Computed values

Ge₆PbSi (space group Amm2, No. 38) by DFT-PBE => V/N 25.6 Å³/atom
CdMgZnO3 (space group P1) by DFT-PBEsol => V/N 13.2 Å³/atom
ordered MgSe₀.₇₅Te₀.₂₅ (space group Cm, No. 8) by DFT-PBEsol => V/N 27.8 Å³/atom
Al₂Mg (space group Cmmm, No. 65) by DFT-PBE => V/N 18.3 Å³/atom
Ag4BrClI2 (space group I4mm) by PBE+D3(BJ) => V/N 26.8 Å³/atom
fluorite-type AuIn₂ by PET-OMat-S (machine-learned potential) => V/N 24.5 Å³/atom [experiment: volume = 22.91 Å³/atom (diffraction)]
MoNbS₅Se₃Sn₂ (space group Cm, No. 8) by DFT (LDA) => V/N 21.7 Å³/atom
SnSSe (space group C2/m) by PBE+D3(BJ) => V/N 24.2 Å³/atom